## (100) CaLaAlO$_{4}$ surface (space group #107), 3.7 Å film
HSE06@PBE results
ionisation energy: 5.76 eV

## (10$\bar{1}$0) NbC surface (space group #194), 12.8 Å film
PBE results
surface energy σ: 1.99 J m⁻²
observed: NbC (Fm-3m): mean surface energy = 2.35 J/m²

## (100) Zr$_{2}$Ti$_{2}$NbN$_{5}$ surface (space group #12), 18.2 Å film
PBE results
mean density of states in a window of roughly ±0.2 eV centred on E$_{F}$: 0.415 states/eV per atom

## rock-salt SiC (space group Fm-3m), N substituting for C, 1 in 27
PBEsol results
lattice constant a: 4.037 angstrom
average distance from the impurity site to the 6 nearest atoms: 2.056 angstrom
volume change per atom: 0.024 %

## (11$\bar{2}$0) AlBNP surface (space group #156), 6.3 Å film
PET-OMat-S (machine-learned potential) results
surface energy σ: 1.23 J m⁻²

## W$_{3}$S$_{4}$Se$_{2}$ (space group #8), nanosheet, 2 layers
HSE06@PBE results
remark: doubtful
ionisation energy: 4.81 eV

## Ti$_{3}$VAl$_{2}$C$_{2}$ (space group #156), Hf replacing Ti (site 3 of 3), 1 in 12
r²SCAN+rVV10 results
substitution energy E$_{sub}$: 0.37 eV

## ordered Hf$_{0.25}$Zr$_{0.5}$Ti$_{0.25}$O$_{2}$ (space group #82), neutral Ti vacancy, 48-atom cell
r2SCAN results
net spin magnetisation per cell: 4 μB
largest on-site spin moment: 0.756 μB

## rhombohedral LaAlO3 (space group R-3c)
PBEsol results
density ρ: 6.583 g/cm³
avg. NN distance r$_{NN}$: 2.016 angstrom
lattice constant a: 5.353 angstrom
lattice constant c: 13.05 angstrom
mean interatomic distance between aluminum and its 6 nearest neighbouring atoms: 1.899 angstrom
observed: density = 6.51 g/cm³ (rhombohedral perovskite), a = 3.79 Å (rhombohedrally distorted perovskite, pseudo-cubic cell)

## (100) YAg$_{2}$ surface (space group #139), 9.1 Å film
PW91 results
WF: 3.54 eV

## ordered W$_{0.5}$Mo$_{0.5}$SSe (space group #8), nanosheet, 3 layers
HSE06@PBE results
remark: doubtful
ionisation energy: 4.03 eV

## (010) ordered Sn$_{0.5}$Ge$_{0.25}$Si$_{0.25}$O$_{2}$ surface (space group #35), 9.6 Å film
rigid-ion Morse (force field) results
surface energy σ: 1.84 J m⁻²

## MnFe$_{2}$Ni$_{2}$ (space group #107), Co replacing Fe (next to 8 Fe and 4 Mn), 10% Co
PBE results
remark: doubtful
mean density of states in a window of roughly ±0.4 eV centred on E$_{F}$: 1.373 states/eV per atom

## In$_{4}$GaAlP$_{6}$ (space group #6), C replacing P (next to 2 Ga and 2 In), 1 in 12
PBE results
substitution energy E$_{sub}$: 3.30 eV

## ordered Sn$_{0.5}$Ge$_{0.5}$Se (space group #11), nanosheet, 4 layers
LDA results
calculated VBM–CBM gap: 0.59 eV

## YN (space group #194), neutral N vacancy, 48-atom cell, N-rich
r2SCAN results
ΔE$_{f}$: 4.15 eV

## Ga$_{3}$Te$_{2}$Se, nanosheet
HSE06 results
calculated maximum gap around the Fermi energy: 2.441 eV
calculated E$_{LUMO}$ − E$_{HOMO}$: 2.441 eV

## (010) Cd$_{2}$SnO$_{4}$ surface (space group #55), 10.0 Å film
LDA results
surface energy σ: 1.32 J m⁻²

## vacancy-ordered double perovskite Rb$_{2}$TeBr$_{6}$
PBE results
calculated maximum gap around the Fermi energy: 2.045 eV
calculated E$_{LUMO}$ − E$_{HOMO}$: 2.045 eV
observed: optical gap = 2.07 eV (powder, UV-visible absorption edge)

## Fe$_{3}$Ni$_{4}$ (space group #12)
PBE results
mean density of states in a window of roughly ±0.2 eV centred on E$_{F}$: 0.957 states/eV per atom
spin polarisation in the vicinity of the Fermi level: -65.17 %
largest on-site spin moment: 2.675 μB

## WTiO$_{4}$ (space group #30)
r2SCAN results
mean density of states in a window of roughly ±0.4 eV centred on E$_{F}$: 0.632 states/eV per atom

## Ge$_{3}$Bi$_{2}$Te$_{6}$ (space group #8), neutral Te vacancy (site 2 of 6), 33-atom cell, from the pure elements
r²SCAN+rVV10 results
remark: doubtful: it includes the strain energy of another functional's geometry
ΔE$_{f}$: 2.22 eV

## Ga3AsN2 (space group Cmc21)
MACE-MPA-0+D3(BJ) (machine-learned potential) results
volume: 14.4 Å3/atom

## NaBiTi$_{2}$O$_{6}$ (space group #12), F replacing O (3-fold site), 1 in 18
SevenNet-0+D3(BJ) (machine-learned potential) results
substitution energy E$_{sub}$: -0.27 eV

## Li (space group #164)
PBEsol results
lattice constant a: 3.069 angstrom
lattice constant c: 4.998 angstrom

## In$_{2}$GaSb$_{3}$ (space group #156), neutral In antisite on the Ga site, 24-atom cell
RPBE results
remark: doubtful
mean density of states in a window of roughly ±0.4 eV centred on E$_{F}$: 0.030 states/eV per atom

## AgCu4Al5 (space group Cm), (010) surface, 8.2 Å film
PBEsol+D3(BJ) results
WF: 4.67 eV

## ordered InTe$_{0.25}$Se$_{0.5}$S$_{0.25}$ (space group #156)
PBE0@PBE results
calculated maximum gap around the Fermi energy: 1.444 eV
calculated E$_{LUMO}$ − E$_{HOMO}$: 1.444 eV

## ordered Ge$_{0.5}$Sn$_{0.5}$O$_{2}$ (space group #14)
MACE-MPA-0 (machine-learned potential) results
Hill shear modulus: 102.2 GPa
Young's modulus (Voigt–Reuss–Hill average): 259.0 GPa

## 1T-NbSe2 (space group P-3m1), sheet, 3 layers
LDA results
WF: 5.27 eV
observed: NbSe2 (P63/mmc): work function = 5.9 eV

## ordered GaP$_{0.25}$As$_{0.75}$ (space group #38)
PBEsol results
lattice constant a: 3.961 angstrom
b-axis length: 7.925 angstrom
lattice constant c: 11.21 angstrom
density ρ: 5.046 g/cm³
avg. NN distance r$_{NN}$: 2.405 angstrom
mean interatomic distance between gallium and its 4 nearest neighbouring atoms: 2.427 angstrom

## ordered Ba$_{0.5}$Ca$_{0.5}$H$_{2}$GeO$_{4}$ (space group #82)
r2SCAN results
formation energy: -1.96 eV atom⁻¹